Formula, Symmetry, Case, expt., Functional, Remark, Result
Al3GaO4, "C2, no. 5", biaxially strained by +2% in the (001) plane, -, DFT (LDA), -, calculated lowest direct band-gap energy E_dir 2.464 eV
Zr2V2S7Se, "Cm, no. 8", -, -, DFT (r2SCAN), -, net spin moment 0.17 Bohr magnetons per atom
SnPtS4, "C2/m, no. 12", at the lattice parameters of SnPtSe4, -, rev-vdW-DF2, -, calculated lowest direct band-gap energy E_dir 1.373 eV
FeIn3, "P4_2/mnm, no. 136", at the lattice parameters of RuIn3, -, SevenNet-0 (machine-learned potential), -, shear modulus (VRH average) 8.39 GPa; Hill Young's modulus EH 23.02 GPa; elastic stiffness coefficient c11 40.74 GPa; elastic stiffness coefficient c12 22.34 GPa; elastic stiffness coefficient c13 27.08 GPa; elastic stiffness coefficient c33 33.68 GPa
Mn2RuGa, "P4/mmm, no. 123", -, -, SCAN, -, average DOS within approximately ±0.4 eV of the Fermi level 0.505 states/eV per atom; largest single-site spin moment (m_max) 3.618 μB
Co3Zn2B2, Cmmm, spins alternating (100) planes, -, DFT-PBEsol, -, average DOS within approximately ±0.4 eV of the Fermi level 0.756 states/eV per atom; largest single-site spin moment (m_max) 0.871 μB; energy relative to the ferromagnetically initialized state 0.64 meV per Co atom
Cu8Al, "I4/mmm, no. 139", -, -, DFT-PBEsol, -, minimum optical phonon frequency ω_min at the Γ point (imaginary modes negative) 143.6 cm-1
Li2PbF6, "R3, no. 146", -, -, DFT-PBEsol, -, "elastic stiffness coefficient c33 47.36 GPa; elastic stiffness coefficient c44 16.15 GPa; Hill-averaged Poisson ratio 0.257; isotropic aggregate VP 3.338 km/s; speed of sound (shear waves, polycrystal) 1.909 km/s; θD from elastic constants 271.7 K"
BeCdSe2, "I-42d, no. 122", -, -, DFT (LDA), -, calculated bandgap 1.82 eV
NaO2Cl, "Cmcm, no. 63", -, -, SevenNet-0 (machine-learned potential), doubtful: it relaxed to a cell whose proportions differ from the given one's by over 8%, atomic volume 17.5 Å³ per atom
Cr2B3, Cmcm, -0.5% uniaxial strain along [010], -, BEEF-vdW, -, average DOS within approximately ±0.2 eV of the Fermi level 0.677 states/eV per atom; strain-induced change in total energy 0.390 meV/atom; stress along the uniaxial loading direction (positive for tension) -2.661 GPa
FeCo3Ni4, Immm, -, -, EAM (force field), -, minimum optical phonon frequency ω_min at the Γ point (imaginary modes negative) 150.3 cm-1
SeO2, Pmc21, +1% biaxial strain in the (010) plane, -, CHGNet 0.3.0+D3(BJ) (machine-learned potential), doubtful: it relaxed to a cell whose proportions differ from the given one's by over 8%, strain-induced change in total energy 1.068 meV/atom; mean in-plane normal stress in the tension-positive convention 0.562 GPa
Zn4Sn3SiP8, "C2, no. 5", biaxially strained by +2.4% in the (001) plane, -, GLLB-SC, -, calculated bandgap 1.60 eV
CaPd4In2Sn, "R-3m, no. 166", -, -, PET-OMat-S (machine-learned potential), -, atomic volume 19.1 Å³ per atom
Au2MgZn, "P4/mmm, no. 123", at the lattice parameters of Au2AgZn, -, DFT (r2SCAN), -, average DOS within approximately ±0.2 eV of the Fermi level 0.240 states/eV per atom; mean Fermi velocity ⟨vF⟩ 11.18 10⁵ m/s
Zn7CuO8, "P4/mmm, no. 123", "biaxially strained by +2% in the (110) plane, cell otherwise fixed", -, DFT (r2SCAN), -, net spin moment 0.06 Bohr magnetons per atom
LuF3, "Pmmn, no. 59", -, -, DFT-PBEsol, doubtful, hole eff. mass (directional harmonic avg.) 1.944 m0
In3Ga4Sb4As3, "R3m, no. 160", "biaxially strained by +3.6% in the (0001) plane, cell otherwise fixed", -, DFT-PBEsol, -, strain-induced change in total energy 25.10 meV/atom; mean in-plane normal stress in the tension-positive convention 3.671 GPa
Y3Ga2SiGe, "Cm, no. 8", -, -, DFT (LDA), -, average DOS within approximately ±0.2 eV of the Fermi level 0.554 states/eV per atom
PtTe2, "P6_3/mmc, no. 194", -, PtTe2 (P-3m1): volume = 24.43 Å³/atom (diffraction), r²SCAN+D3(BJ), -, atomic volume 25.7 Å³ per atom
Ti3S4Te2, "C2/m, no. 12", -, -, EV93, -, average DOS within approximately ±0.2 eV of the Fermi level 0.276 states/eV per atom
Nb3Zr2W3, "Immm, no. 71", shear strain of +3.6% between the [100] and [001] directions, -, DFT (r2SCAN), -, average nearest-neighbor distance ⟨dNN⟩ 2.711 Å; min. W–1NN distance 2.686 Å; longest W–neighbour distance in the first coordination sphere 3.532 Å
K2MnS2, Ibam, -1.5% uniaxial strain along [100], -, LAK, -, calculated bandgap 2.23 eV